Computed values

When ordered Ba0.5Sr0.5HfO3 (space group P4/mmm, no. 123) (+2% biaxial strain in the (001) plane) is calculated with HSE06@PBE, the theoretical electronic band gap is 5.23 eV.
We ran PBEsol on CoNi$_{3}$Si$_{8}$ (space group C2/m) (-1% isotropic strain within the (100) plane) and found that its length of lattice vector a is 12.64 Å, its length of lattice vector b is 3.755 Å, its lattice parameter c is 6.480 Å, its crystallographic density D$_{x}$ is 5.042 g/cc, its average nearest-neighbour interatomic distance is 2.294 Å and its shortest Ni–X distance (X in the first shell) is 2.303 Å.
We ran PBEsol on Sr3CdFe2O6 (space group C2/m) (+1.6% biaxial strain in the (100) plane) and found that its electronic DOS in a window of about ±0.4 eV centered on the Fermi energy is 0.322 states/eV per atom, its spin polarisation near the Fermi level is -54.24 % and its largest local spin magnetic moment μ$_{spin}$ is 2.816 μB.
We ran PBE+D3 on ordered KCl$_{0.75}$Br$_{0.25}$ (space group R$\bar{3}$m) and found that its stiffness matrix element C13 is 10.81 GPa, its stiffness matrix element C33 is 22.85 GPa and its stiffness matrix element C44 is 11.39 GPa.
When FeB-type TiSi (space group Pnma) (+2% isotropic strain within the (100) plane) is calculated with LDA, the electronic DOS in a window of about ±0.2 eV centered on the Fermi energy is 0.302 states/eV per atom, the elastic strain energy is 10.61 meV atom⁻¹ and the mean in-plane stress σ$_{∥}$ (positive = tensile) is 5.850 GPa.
We ran MACE-MPA-0 (machine-learned potential) on tetragonal Cs4H4NiPt (space group P4/mmm, tetragonal) and found that its stiffness matrix element C44 is 4.03 GPa, its ν$_{H}$ is 0.270, its speed of sound (longitudinal, polycrystalline) is 2.064 km s⁻¹, its isotropic aggregate V$_{S}$ is 1.159 km s⁻¹ and its elastic Debye temperature θ$_{D}$ is 127.2 K.
When HfTaSe4 (space group P-3m1) (+3.6% shear strain between [11-20] and [0001]) is calculated with r2SCAN+rVV10, the electronic DOS in a window of about ±0.2 eV centered on the Fermi energy is 0.365 states/eV per atom.
We ran PBE on AgTe (space group Pnma) (-1.2% isotropic strain within the (001) plane) and found that its mean atomic volume is 27.1 Å³ per atom. Experiment gives unstrained AgTe (Pnma) a volume of 25.74 Å³/atom (diffraction).
When AuGaSe$_{2}$ (space group P3m1) is calculated with SCAN (remark: doubtful: it includes the strain energy of another functional's geometry), the ΔE$_{f}$ is -0.22 eV atom⁻¹.
When ordered Sn$_{0.3}$Si$_{0.7}$ (space group R3m) is calculated with PBE (remark: doubtful), the electronic DOS in a window of about ±0.2 eV centered on the Fermi energy is 0.041 states/eV per atom.
We ran PET-OMat-S (machine-learned potential) on Hf$_{2}$Zr$_{3}$In (space group P$\bar{6}$m2) and found that its stiffness matrix element C44 is 40.46 GPa.
When KCa$_{4}$AsO$_{3}$ (space group P$\bar{6}$m2) (-3% biaxial strain in (10$\bar{1}$0), no Poisson relaxation) is calculated with PBE, the average nearest-neighbour interatomic distance is 2.344 Å, the shortest As–X distance (X in the first shell) is 2.958 Å and the maximum distance from As to its first-shell neighbors is 2.962 Å.
We ran PBEsol on PbAs$_{2}$O$_{6}$ (space group P$\bar{3}$1m) (pressure: 10 GPa) and found that its length of lattice vector a is 4.841 Å, its lattice parameter c is 5.243 Å, its crystallographic density D$_{x}$ is 7.069 g/cc, its average nearest-neighbour interatomic distance is 1.897 Å, its shortest O–X distance (X in the first shell) is 1.827 Å and its maximum distance from O to its first-shell neighbors is 1.827 Å. In the lab, PbAs2O6 (P-31m) at ambient pressure shows a density of 6.42 g/cm³ (288 K). In the lab, PbAs2O6 (PbSb2O6 type, P-31m) at ambient pressure shows a = 4.87, c = 5.49 Å.
When Ga4P2AsSb (space group Amm2) (+1.5% uniaxial strain along [100]) is calculated with r2SCAN, the maximum distance from Sb to its first-shell neighbors is 2.575 Å and the mean transverse strain ε$_{trans}$ is -0.319 %.
We ran r2SCAN on corundum-type Mg$_{4}$Ta$_{2}$O$_{9}$ (-1.2% isotropic strain within the (11$\bar{2}$0) plane) (remark: doubtful) and found that its harmonic average of the effective mass of holes over crystal directions is 1.295 m_0.
We ran PBEsol on HfSn$_{3}$O$_{8}$ (space group C222) (fixed HfTi$_{3}$O$_{8}$ cell) (remark: doubtful) and found that its harmonic average of the effective mass of holes over crystal directions is 2.130 m_0.
We ran PBE on rock-salt ZrN and found that its theoretical electronic band gap is 0.00 eV. As measured, ZrN (Fm-3m) has a band gap of 0 eV (a metal, no gap).
We ran PBEsol on In$_{2}$Ga$_{3}$AlP$_{6}$ (space group Cm) (-0.8% isotropic strain within the (100) plane) and found that its length of lattice vector a is 20.60 Å, its length of lattice vector b is 3.906 Å, its lattice parameter c is 6.441 Å, its crystallographic density D$_{x}$ is 4.175 g/cc, its average nearest-neighbour interatomic distance is 2.374 Å and its shortest P–X distance (X in the first shell) is 2.317 Å.
When SiO2 (space group I4/mcm) is calculated with PBE+D3(BJ), the min. optical phonon freq. at Γ (imag. as negative) is 189.3 cm^-1 and the ε$_{∞}$ (isotropic average) is 2.582. In experiments on SiO2 (amorphous), the electronic permittivity is 2.25.
We ran HSE06 on ordered Sn$_{0.2}$Si$_{0.3}$Ge$_{0.5}$ (space group I$\bar{4}$m2) and found that its theoretical electronic band gap is 0.68 eV.
When 15R-ZnS (uniaxially strained by -3.6% along [11$\bar{2}$0], zero transverse strain) is calculated with mBJ, the theoretical E$_{g}$ (direct) is 3.824 eV. In experiments on unstrained ZnS (sphalerite, F-43m), the band gap is 3.6 eV (at Γ).
When AuO$_{4}$I (space group I$\bar{4}$2m) is calculated with revPBE+D3(BJ), the mean atomic volume is 16.6 Å³ per atom.
We ran r2SCAN on c-ZrO$_{2}$ and found that its ΔE$_{f}$ is -3.69 eV atom⁻¹. As measured, ZrO2 (phase not stated) has a formation enthalpy of -1097 kJ/mol, or -3.79 eV/atom (298 K).
When an atomically thin sheet of ordered W$_{0.5}$Mo$_{0.5}$O$_{3}$ (uniaxial strain ε$_{xx}$ = +0.5%, x ∥ shortest lattice vector) is calculated with HSE06, the theoretical E$_{g}$ (direct) is 3.485 eV.
When Pt$_{5}$NiSi$_{3}$ (space group Amm2) is calculated with PBE, the electronic DOS in a window of about ±0.2 eV centered on the Fermi energy is 0.221 states/eV per atom.
We ran PBEsol on TiAl$_{3}$ (space group Pmm2) and found that its theoretical electronic band gap is 0.00 eV. Experimentally, TiAl3 (phase not stated) has a band gap of 0 eV (metallic, no gap).
When La$_{3}$InO (space group Pm$\bar{3}$m) (fixed Pr$_{3}$InO cell) is calculated with PBEsol, the electronic DOS in a window of about ±0.2 eV centered on the Fermi energy is 0.574 states/eV per atom, the G$_{H}$ is 52.35 GPa, the E$_{Hill}$ is 135.8 GPa, the stiffness matrix element C11 is 205.0 GPa, the stiffness matrix element C12 is 65.18 GPa and the stiffness matrix element C44 is 43.09 GPa.
When RhCuAl$_{4}$ (space group I422) (uniaxial strain ε = +1.2% along [001]) is calculated with PBEsol, the length of lattice vector a is 5.971 Å, the lattice parameter c is 5.064 Å, the crystallographic density D$_{x}$ is 5.047 g/cc, the average nearest-neighbour interatomic distance is 2.553 Å, the shortest Al–X distance (X in the first shell) is 2.563 Å and the maximum distance from Al to its first-shell neighbors is 3.212 Å.
When ordered Sn$_{0.5}$Si$_{0.5}$C (space group R3m) is calculated with PBE, the stiffness matrix element C33 is 382.9 GPa and the stiffness matrix element C44 is 98.41 GPa.
We ran MACE-MPA-0+D3(BJ) (machine-learned potential) on TiSnS3Se (space group P3m1) and found that its ΔE$_{f}$ is -0.88 eV atom⁻¹.
When Pd (space group Fm-3m) is calculated with PBEsol, the incompressibility is 205 GPa. Experimentally, it has a bulk modulus of 193.1 GPa (fcc, 298 K, derived from single-crystal elastic constants).
When ordered Sc$_{0.6}$In$_{0.4}$N (space group R$\bar{3}$m) (pressure: 4 GPa) is calculated with PBE, the harmonic average of the effective mass of holes over crystal directions is 0.404 m_0.